Calculated properties

Task: estimate the r2SCAN result for BaLa2SnO6 (R3) (remark: without LO-TO splitting).
Answer: top optical phonon 568 cm-1

Task: estimate the mBEEF result for trigonal ordered PdTe0.75Se1.25 (P3m1, no. 156).
Answer: density of states within about 0.4 eV of the Fermi level 0.393 states/eV per atom

Q: What does PBEsol give for monoclinic ordered AgInSe0.5S1.5 (C2, no. 5)?
A: The energy of formation is -0.42 eV/atom.

Q: What does r2SCAN give for Cd2AsP3 (C2)?
A: The mean lattice thermal conductivity at 300 K is 4.574 W/(m K) and the mean lattice thermal conductivity at 300 K with a single isotope of each element is 4.634 W/(m K).

Task: estimate the HISS+SOC result for Ca2HgSi (Fm-3m) (remark: without LO-TO splitting).
Answer: top optical phonon 189 cm-1

Task: estimate the r²SCAN+rVV10 result for monoclinic ordered Sr2Zn0.5Cd0.5Bi2 (Cm, no. 8) (+3.6% biaxial strain in the (001) plane, other dimensions held).
Answer: energy relative to the unstrained cell 23.81 meV/atom and mean in-plane stress, positive in tension 2.844 GPa

Q: What does PBEsol give for tetragonal intermetallic Ta2NbSn2 (P4/mbm, no. 127) (remark: doubtful: the cell is unstable against strain in DFT)?
A: The elastic constant C11 is 84.45 GPa, the elastic constant C12 is 272.4 GPa, the elastic constant C13 is 130.2 GPa, the elastic constant C33 is 205.0 GPa and the elastic constant C44 is 105.7 GPa.

Q: What does PET-OMat-S (machine-learned potential) give for monoclinic ordered In0.5Al0.5S (C2/c, no. 15)?
A: The volume is 26.2 Å³/atom.

Q: What does evGW0@r²SCAN give for cubic calcium beryllium germanide CaBeGe (F-43m, no. 216)?
A: The calculated band gap is 1.14 eV.

Q: What does SevenNet-l3i5 (machine-learned potential) give for Sr2Sb5As (Cm)?
A: The bulk modulus is 31 GPa.

Task: estimate the SOGGA11 result for tetragonal B2PAs (P-4m2, no. 115) (at 4 GPa) (remark: doubtful).
Answer: static permittivity 10.2

Q: What does PBEsol give for SrAgSi (P63/mmc)?
A: The volume is 24.4 Å³/atom.

Q: What does r2SCAN give for tetragonal Nb4CN (I-4m2, no. 119)?
A: The volume is 14.0 Å³/atom.

Task: estimate the PBEsol result for monoclinic Ca2Nb2O7 (calcium pyroniobate) (C2/m, no. 12).
Answer: energy of formation -2.98 eV/atom
As measured, Ca2Nb2O7 (P21) has a formation enthalpy of -3346 kJ/mol (298.15 K).

Task: estimate the PBEsol result for orthorhombic Al4NAs3 (Pmm2, no. 25).
Answer: lowest optical phonon at the zone centre (negative if imaginary) 77.90 cm⁻¹

Task: estimate the MACE-MPA-0 (machine-learned potential) result for Ag3AuO2 (R-3m).
Answer: volume 18.6 Å³/atom

Task: estimate the r2SCAN result for monoclinic yttrium gallium aluminum nitride YGaAl2N4 (Cm, no. 8).
Answer: mean distance from the Y site to its 4 nearest neighbours 2.169 Å

Q: What does SCAN+rVV10 give for Hf4WCr (P4/mmm) (remark: doubtful: it includes the strain energy of another functional's geometry)?
A: The energy of formation is 0.16 eV/atom.

Q: What does PBEsol give for RhCu4Al3 (P3m1)?
A: The elastic constant C33 is 253.7 GPa, the elastic constant C44 is 43.47 GPa, the Poisson's ratio (Hill average) is 0.336, the longitudinal speed of sound in a polycrystal is 5.468 km/s, the transverse speed of sound in a polycrystal is 2.718 km/s and the elastic Debye temperature is 384.9 K.

Task: estimate the PBEsol result for Pb2CdSnTe4 (P4mm).
Answer: density of states within about 0.2 eV of the Fermi level 0.134 states/eV per atom

Task: estimate the TASK result for cubic barium germanide Ba2Ge (Fm-3m, no. 225).
Answer: mean electron mass 0.73 m_e

Q: What does r2SCAN give for monoclinic cesium potassium gold bromide CsK2Au3Br6 (C2/m, no. 12)?
A: The mean electron mass is 0.57 m_e.

Task: estimate the PET-OMat-S (machine-learned potential) result for trigonal tungsten vanadium carbide WVC2 (P31m, no. 157).
Answer: lowest optical phonon at the zone centre (negative if imaginary) 139.7 cm⁻¹

Q: What does PBEsol give for Nb2Ni (C2/m)?
A: The density of states within about 0.4 eV of the Fermi level is 0.845 states/eV per atom.

Q: What does r2SCAN give for monoclinic CsHS (cesium bisulfide) (P2_1/m, no. 11) (+1% biaxial strain in the (010) plane) (remark: without LO-TO splitting)?
A: The top optical phonon is 2660 cm-1.

Q: What does GAM give for trigonal strontium ruthenium oxide SrRu2O6 (P-31m, no. 162) (+0.8% biaxial strain in the (10-10) plane)?
A: The lowest optical phonon at the zone centre (negative if imaginary) is 111.6 cm⁻¹.

Task: estimate the MACE-MPA-0 (machine-learned potential) result for HfTi3Zn4 (I4/mmm) (remark: without LO-TO splitting).
Answer: top optical phonon 241 cm-1

Q: What does vdW-DF3-opt2 give for Rb3NbSe3Te (R3m)?
A: The mean electron mass is 1.22 m_e.

Task: estimate the HSE12 result for eta-Ti3N2 (at 20 GPa).
Answer: lowest optical phonon at the zone centre (negative if imaginary) 185.3 cm⁻¹

Q: What does r2SCAN give for cubic yttrium scandium sulfide Y3ScS4 (Pm-3m, no. 221)?
A: The longitudinal speed of sound in a polycrystal is 6.094 km/s, the transverse speed of sound in a polycrystal is 3.316 km/s and the elastic Debye temperature is 403.2 K.

Task: estimate the BEEF-vdW result for rhombohedral intermetallic SrAgNiZn (R3m, no. 160).
Answer: density of states within about 0.2 eV of the Fermi level 0.513 states/eV per atom and mean Fermi velocity 4.898 10⁵ m/s

Task: estimate the r²SCAN-L result for rhombohedral ordered Rb0.8Li0.2H (R-3m, no. 166).
Answer: volume 22.2 Å³/atom